Simulation summary

crystal  symmetry  system  expt.  functional  remark  top optical phonon [cm-1]
HfAl$_{2}$O$_{5}$  C2/c, No. 15  -  -  SevenNet-0 (machine-learned potential)  without LO-TO splitting  763
MgC$_{2}$  P4$_{2}$/mnm, No. 136  under biaxial strain of +1% in the (001) plane  -  DFT-PBEsol  without LO-TO splitting  1915
SnGeSTe  Pm, No. 6  -  -  DFT-PBEsol  without LO-TO splitting  218
In3BP4  P-4m2  -  -  GFN1-xTB (tight binding)  without LO-TO splitting  570
NbSrNO$_{2}$  I4cm, No. 108  +1% strain applied along the [110] axis  -  DFT-r2SCAN  without LO-TO splitting  929
Co$_{2}$CsP$_{2}$  I4/mmm, No. 139  -  -  BLYP  without LO-TO splitting  353
SrAgO2  P4/mmm  -  -  DFT-PBEsol  without LO-TO splitting  564
CuNa$_{2}$RbO$_{2}$  I4/mmm, No. 139  -  -  DFT-r2SCAN  without LO-TO splitting  625
zincblende ZnSe  -  at 1 gigapascals  ZnSe (zincblende, F-43m) at ambient pressure: highest zone-centre phonon 207 cm⁻¹ (Raman scattering)  MACE-MPA-0+D3(BJ) (machine-learned potential)  without LO-TO splitting  211
AuAg$_{2}$K$_{3}$F$_{6}$  C2/m, No. 12  -  -  r2SCAN+D3(BJ)-ATM  without LO-TO splitting  526
YTeF  P6$_{3}$mc, No. 186  in the unit cell of YSeF  -  DFT-r2SCAN  without LO-TO splitting  323
B19 PtV  -  -  -  DFT-PBEsol  without LO-TO splitting  265
RuRhInSn  F-43m  -  -  DFT-HSE06  without LO-TO splitting  179
MgYZn2Pb  I-4m2  -  -  MACE-MPA-0 (machine-learned potential)  without LO-TO splitting  241
AgCN  P6mm, No. 183  -  AgCN (R3m): highest zone-centre phonon 2164 cm⁻¹ (powder, infrared spectroscopy)  optB86b-vdW  doubtful: it relaxed to a cell whose proportions differ from the given one's by over 8%; without LO-TO splitting  2242
AuFeF$_{6}$  R-3, No. 148  under biaxial strain of +1.6% in the (10-10) plane  -  DFT-r2SCAN  without LO-TO splitting  509
Rb$_{2}$PoBr$_{6}$  I4/m, No. 87  -  -  DFT (LDA)  without LO-TO splitting  178
InSn$_{3}$O  Pm-3m, No. 221  under biaxial strain of -1% in the (001) plane  -  SevenNet-l3i5 (machine-learned potential)  without LO-TO splitting  84
TaScC$_{2}$  R-3m, No. 166  -  -  PET-OMat-S (machine-learned potential)  without LO-TO splitting  706
SrTiPt2Al  I-4m2  -  -  PET-MAD-S 1.6 (machine-learned potential)  without LO-TO splitting  304
B3GaN4  P3m1  -  -  DFT-PBEsol  without LO-TO splitting  1216
CoRhFeSi  F-43m, No. 216  -1% strain applied along the [001] axis  -  MACE-MPA-0 (machine-learned potential)  without LO-TO splitting  277
MoVSe$_{2}$Te$_{2}$  P-6m2, No. 187  -  -  rVV10  without LO-TO splitting  312
Cu$_{4}$TiMg  F-43m, No. 216  in the unit cell of MgHfCu$_{4}$  -  PET-MAD-S 1.6 (machine-learned potential)  without LO-TO splitting  312
MgGeP$_{2}$O$_{8}$  C2/m, No. 12  -2% strain applied along the [001] axis  -  DFT-r2SCAN  without LO-TO splitting  1256
CoNiGeSi3  R3m  +1.6% uniaxial strain along [0001]  -  DFT-r2SCAN  without LO-TO splitting  368
wolframite-type MgMoO4  P2/c  -  -  PET-OMAD-S (machine-learned potential)  without LO-TO splitting  874
BiIrS  P2$_{1}$3, No. 198  -  highest zone-centre phonon 328.8 cm⁻¹ (single crystal, 295 K, Raman)  DFT-PBEsol  without LO-TO splitting  330
In$_{3}$AuBa  I4mm, No. 107  under biaxial strain of +2% in the (110) plane  -  DFT-r2SCAN  without LO-TO splitting  138
BeZnPbTe3  Cc  on the lattice of BeZnCdTe3  -  DFT-HSE06  without LO-TO splitting  496
Mg$_{2}$SeTe  I-42d, No. 122  at 1.5 gigapascals  -  DFT-r2SCAN  without LO-TO splitting  317
NiSrGe$_{3}$  I4mm, No. 107  -  -  DFT-HSE06  without LO-TO splitting  234